RuTa [P4/mmm] (biaxial ε_∥ = +2%, (001) plane) was studied in DFT (PBE), where its volume per atom equals 16 Å^3/atom. Experiment gives unstrained RuTa (P4/mmm) a volume of 15.79 Å³/atom (diffraction). Within PET-OMAD-S+D3(BJ) (machine-learned potential), ordered Sn₀.₅Si₀.₅C [P6₃mc] is found to have a volume per atom of 13 Å^3/atom. Within PET-OMAD-S (machine-learned potential), chalcopyrite zinc tin arsenide is found to have a volume per atom of 25 Å^3/atom. When ZnSnAs2 (I-42d) is measured, the volume is 25.04 Å³/atom (diffraction). Within DFT (PBEsol), C₆MoNbW₄ [P-6m2] (biaxial ε_∥ = -2%, (0001) plane) is found to have a volume per atom of 10 Å^3/atom. Within DFT (PBEsol), AsBaCdF [P4/nmm] is found to have a volume per atom of 23 Å^3/atom. Within DFT (PBE), ordered Ga₀.₅Al₀.₅N [P3m1] (biaxial ε_∥ = -1.6%, (11-20) plane) is found to have a volume per atom of 11 Å^3/atom. Within DFT (PBEsol), KCo2In9 [P6/mmm] (+3% biaxial strain in the (10-10) plane) is found to have a volume per atom of 24 Å^3/atom. When unstrained KCo2In9 (P6/mmm) is measured, the volume is 23.63 Å³/atom (293 K, diffraction). Within DFT (PBEsol), AuCu3-type Pd₃Sc is found to have a volume per atom of 15 Å^3/atom. Measurements on it find a volume of 15.50 Å³/atom (diffraction). SnSiO4 [Cmmm] (+0.75% biaxial strain in the (001) plane) was studied in rev-vdW-DF2, where its volume per atom equals 10 Å^3/atom. Within DFT (PBEsol), CuIn [Imma] is found to have a volume per atom of 17 Å^3/atom. Within optB88-vdW, A-type Lu2O3 [P-3m1] is found to have a volume per atom of 13 Å^3/atom. Experiment gives Lu2O3 (I213) a volume of 13.94 Å³/atom (diffraction). C₆Si₅Sn [P3m1] (uniaxial strain ∥ [0001]: -1%) was studied in DFT (PBE), where its volume per atom equals 11 Å^3/atom. As₂GaY [P3m1] (under 4 GPa) was studied in DFT (PBE), where its volume per atom equals 27 Å^3/atom. Within PET-OMat-S (machine-learned potential), ordered Ge₀.₂Si₀.₈C [P3m1] is found to have a volume per atom of 11 Å^3/atom. Fe₃Mn [Pm-3m] was studied in r2SCAN meta-GGA, where its volume per atom equals 13 Å^3/atom. ordered ReW₀.₅Mo₀.₅O₆ [P4mm] was studied in SevenNet-0 (machine-learned potential), where its volume per atom equals 14 Å^3/atom. Within PET-OMAD-S (machine-learned potential), AlGa₂Sb₃ [P3m1] (biaxial ε_∥ = +1.6%, (0001) plane) is found to have a volume per atom of 29 Å^3/atom. ordered Sb₀.₅PAs₀.₅Ga [Imm2] (biaxial ε_∥ = -2%, (100) plane) was studied in PET-OMAD-S (machine-learned potential), where its volume per atom equals 22 Å^3/atom. Within revPBE, CoPdPt2Ge2Si2 [I4mm] (+1% biaxial strain in the (001) plane) is found to have a volume per atom of 15 Å^3/atom. Within DFT-LDA, As₂Ga₄InN₃ [R3m] is found to have a volume per atom of 16 Å^3/atom. Within DFT (PBE), Mn₃Ni₁₂Pt₈Si₆ [Fm-3m] is found to have a volume per atom of 13 Å^3/atom. Cd₄S₃Se₃Zn₂ [P-3m1] was studied in r2SCAN meta-GGA, where its volume per atom equals 20 Å^3/atom. Hf2ZrWC4 [C2/m] (-1.5% biaxial strain in the (100) plane) was studied in SevenNet-l3i5 (machine-learned potential), where its volume per atom equals 12 Å^3/atom. Cd₂MgS₄Sn [P3m1] was studied in PET-OMat-S (machine-learned potential), where its volume per atom equals 27 Å^3/atom.